Simulation summary

tetragonal Al5Mn2Sc [I4/mmm] was studied in DFT (PBEsol) (remark: without LO-TO splitting), where its top zone-centre optical mode equals 363 cm^-1.

Within r2SCAN+rVV10, tetragonal MoNbO5 [P4/nmm] (remark: doubtful: it includes the strain energy of another functional's geometry) is found to have a formation energy per atom of -2.41 eV atom⁻¹.

A (0001) surface slab of CoRu4 (approximately 11 Å thick, {111} in cubic notation, with iron replacing the outermost ruthenium) was studied in DFT (PBEsol), where its work function Φ equals 4.72 eV.

Within r2SCAN meta-GGA, a (010) film of Al2Cu (about 8 Å thick ({110} on the underlying cubic axes)) (remark: doubtful) is found to have an electronic DOS in a window of about ±0.2 eV centered on the Fermi energy of 0.269 states/eV per atom.

An As-on-Al substitution in cubic AlN [Fm-3m] (site fraction 1/27) was studied in r2SCAN meta-GGA, where its unit cell dimension a equals 4.064 angstrom, its average nearest-neighbor distance at the 6-coordinate dopant site equals 2.131 angstrom and its volume change per atom equals 1.950 %.

A 2D form of trigonal Y2GeCl2 [P-3m1] (layer count 1) was studied in mBEEF, where its E_vac − E_VBM equals 4.54 eV.

W substituting for Sb in Ca2BiSbO6 [R-3] (1 in 4) was studied in optB88-vdW (remark: doubtful: it includes the strain energy of another functional's geometry), where its substitution energy E_sub equals -1.76 eV.

Within DFT-LDA, Zr2NiSi2 [C2/m] is found to have an electronic DOS in a window of about ±0.4 eV centered on the Fermi energy of 0.554 states/eV per atom.

Within TASK, the (001) face of monoclinic Cr2ScTe4 [C2/m] (18.4 Å thick film) is found to have a net spin moment of 1.00 Bohr magnetons per atom.

Within DFT (PBEsol), tetragonal Ir2TbSi2 [P4/nmm] is found to have a V/N of 16.3 Å³ per atom. When Ir2TbSi2 (I4/mmm) is measured, the volume is 16.22 Å³/atom (diffraction).

Within r2SCAN meta-GGA, the (10-10) face of trigonal Ni3Sr2 [P-3m1] (10.5 Å thick film) is found to have an average nearest-neighbor distance ⟨dNN⟩ of 2.503 angstrom, a separation of the film's two opposite outermost atomic planes of 9.221 angstrom and a minimum interatomic distance of 2.333 angstrom.

Within HSE06 hybrid DFT, the (11-20) face of hexagonal ordered Ti2Ga0.5Al0.5N [P-6m2] (7.4 Å thick film) is found to have a theoretical VBM–CBM gap of 0.00 eV.